PBEsol gives TaSbO5 [I4mm, #107] (under 7.5 GPa) a V/N of 17.4 Å3/atom.
r2SCAN predicts that tellurium [P3_221, #154] (under 4 GPa) has a V/N of 31.1 Å3/atom. As measured, Te (P3121) at ambient pressure has a volume of 34.00 Å³/atom (diffraction).
r2SCAN gives RbScHf2O6 [Amm2] (at 2.5 GPa) (remark: doubtful) an effective mass of electrons of 2.04 m₀.
MACE-MPA-0 (machine-learned potential) predicts that PtAgCu4 [Pm, #6] ((001) biaxial strain, ε = -0.5%) has a V/N of 13.6 Å3/atom.